DFT results

Within r2SCAN meta-GGA, manganese metal (#229) is found to have an elastic tensor component C44 of 138.4 GPa and a ν_H of 0.360. When Mn (cubic) is measured, the Poisson's ratio is 0.24.
Fe6GeAs (#166) was studied in PET-OMat-S (machine-learned potential), where its elastic tensor component C44 equals 57.95 GPa.
ZrVN2 (#123) was studied in MACE-MPA-0 (machine-learned potential) (remark: not the ground state), where its elastic tensor component C44 equals 81.99 GPa, its ν_H equals 0.309, its longitudinal wave velocity of the polycrystalline aggregate equals 7.449 km s⁻¹, its v_t (polycrystal) equals 3.917 km s⁻¹ and its elastic Debye temperature θ_D equals 590.6 K.
Within Stillinger-Weber (force field), HgCdSeTe (#160) is found to have an elastic tensor component C44 of 17.77 GPa, a ν_H of 0.317, a longitudinal wave velocity of the polycrystalline aggregate of 3.226 km s⁻¹, a v_t (polycrystal) of 1.671 km s⁻¹ and an elastic Debye temperature θ_D of 177.5 K.
Ti4Cr2AlSn (R-3m) was studied in SevenNet-l3i5 (machine-learned potential), where its elastic tensor component C44 equals 19.68 GPa.
Within DFT (PBEsol), fcc iridium (#225) is found to have an elastic tensor component C44 of 285.1 GPa, a ν_H of 0.243, a longitudinal wave velocity of the polycrystalline aggregate of 5.614 km s⁻¹, a v_t (polycrystal) of 3.271 km s⁻¹ and an elastic Debye temperature θ_D of 447.4 K. Experimentally, Ir (Fm-3m) has a C44 of 256 GPa (single crystal, 300 K), a Poisson's ratio of 0.26, a longitudinal speed of sound of 5285 m/s (polycrystal, 293 K), a transverse speed of sound of 3.14 km/s (cubic, 0 K) and a Debye temperature of 420 K (calorimetric, limit T to 0 K).
Within r2SCAN meta-GGA, rock-salt titanium mononitride is found to have an elastic tensor component C44 of 178.1 GPa, a ν_H of 0.224, a longitudinal wave velocity of the polycrystalline aggregate of 10.22 km s⁻¹, a v_t (polycrystal) of 6.094 km s⁻¹ and an elastic Debye temperature θ_D of 947.4 K. Experimentally, it has a C44 of 163 GPa (cubic), a Poisson's ratio of 0.25, a longitudinal speed of sound of 9.4 km/s (Brillouin scattering), a transverse speed of sound of 5.72 km/s (Brillouin scattering) and a Debye temperature of 650 K.
Within PET-OMAD-S (machine-learned potential), ZrSiC2 (#186) is found to have an elastic tensor component C44 of 23.71 GPa, a ν_H of 0.352, a longitudinal wave velocity of the polycrystalline aggregate of 7.166 km s⁻¹, a v_t (polycrystal) of 3.422 km s⁻¹ and an elastic Debye temperature θ_D of 484.5 K.
In2Ga3AlN6 (P3m1) was studied in PET-MAD-S 1.6 (machine-learned potential), where its elastic tensor component C44 equals 69.06 GPa.
Within PET-MAD-S 1.6 (machine-learned potential), PtSnO2 (#166) is found to have an elastic tensor component C44 of 14.58 GPa, a ν_H of 0.411, a longitudinal wave velocity of the polycrystalline aggregate of 4.187 km s⁻¹, a v_t (polycrystal) of 1.631 km s⁻¹ and an elastic Debye temperature θ_D of 226.1 K.
Zn4SeTe3 (I-42m) was studied in Stillinger-Weber (force field), where its elastic tensor component C44 equals 30.37 GPa, its ν_H equals 0.324, its longitudinal wave velocity of the polycrystalline aggregate equals 4.212 km s⁻¹, its v_t (polycrystal) equals 2.150 km s⁻¹ and its elastic Debye temperature θ_D equals 239.4 K.
Fe2Co3Pd3 (#115) was studied in EAM (force field), where its elastic tensor component C44 equals 85.04 GPa.